First-principles data

MoK₃O₃F₃ (space group No. 146) | DD-r2SCANH with spin-orbit coupling | theoretical band gap: 8.15 eV
Zn2(TeO3)Cl2 (space group Pccn) | DFT-HSE06 | theoretical band gap: 5.05 eV
Si5H4 (space group Imma) | DFT-HSE06 | theoretical band gap: 2.02 eV
KN3 (space group C2/m), start: r²SCAN | GW (G₀W₀@r2SCAN) | theoretical band gap: 7.72 eV
ZrSrN₂ (space group No. 166) | DFT-HSE06 | theoretical band gap: 1.17 eV
AlInSiO₄ (space group No. 173) | r2SCANh | theoretical band gap: 2.39 eV
ScTlTe₃ (space group No. 14) | DFT-HSE06 | theoretical band gap: 1.39 eV
AuRb₄Cl₃ (space group No. 123) | evGW0 | theoretical band gap: 4.48 eV
zinc-blende GaSb (space group F-43m) | DFT-HSE06 | theoretical band gap: 0.87 eV; vs experimental value: band gap 0.7 eV (zincblende, 300 K)
MgZnSbN3 (space group P21) | DFT-HSE06 | theoretical band gap: 2.17 eV
IrBrCl₂ (space group No. 12) | DFT-HSE06 | theoretical band gap: 2.96 eV
WHfLi₂O₆ (space group No. 146) | DFT-HSE06 | theoretical band gap: 4.66 eV
BeTc₂Si₂ (space group No. 139) | DFT-r2SCAN | theoretical band gap: 0.00 eV
Cs2AlH5 (space group I4mm) | DFT-r2SCAN | theoretical band gap: 2.33 eV
CsAgCl2 (space group Cmcm) | DFT-HSE06 | theoretical band gap: 3.77 eV; vs experimental value: optical gap 4.38 eV (powder, indirect, microcrystals grown with NaCl additive (Na/Ag = 0.5), Tauc plot)
InBF4 (space group Pnma) | DFT-HSE06 | theoretical band gap: 5.36 eV
lanthanum oxytelluride (La₂O₂Te) (space group No. 139) | r2SCAN+rVV10 | theoretical band gap: 2.46 eV
Mn₄SeS₃ (space group No. 123) | DFT-HSE06 | theoretical band gap: 2.60 eV
Na₂HSI (space group No. 160) | HSE06+D3 | theoretical band gap: 4.80 eV
Pb2SnF6 (space group Aem2) | DD-RSH-CAM with spin-orbit coupling | theoretical band gap: 5.33 eV
NbKN₂ (space group No. 122) | DFT-HSE06 | theoretical band gap: 3.18 eV
potassium aluminate (KAlO₂) (space group No. 92) | DFT-HSE06 | theoretical band gap: 5.64 eV
InRh₂Sc (space group No. 123) | DFT-r2SCAN | theoretical band gap: 0.00 eV
La₂CaGeCl₄ (space group No. 164) | DFT-HSE06 | theoretical band gap: 0.69 eV
barium hydride (BaH₂) (space group No. 129) | DFT-HSE06 | theoretical band gap: 3.54 eV
AlMgS₄ (space group No. 2) | DFT-r2SCAN | theoretical band gap: 1.33 eV
SnRh₄Mn₂Ge (space group No. 166) | DFT-r2SCAN | theoretical band gap: 0.00 eV
lead hafnate (PbHfO₃) (space group No. 46) | DFT-HSE06 | theoretical band gap: 3.91 eV; vs experimental value: PbHfO3 (perovskite, Pbam): band gap 3.4 eV (optical measurement)
Li2NbSbO6 (space group C2) | DFT-r2SCAN | theoretical band gap: 3.35 eV
scheelite-type hafnium germanate | DD-r2SCANH with spin-orbit coupling | theoretical band gap: 7.20 eV
HgSiO₃ (space group No. 148) | DFT-HSE06 | theoretical band gap: 1.76 eV
ZnIr₃Mg₂ (space group No. 194) | DFT-PBEsol | theoretical band gap: 0.00 eV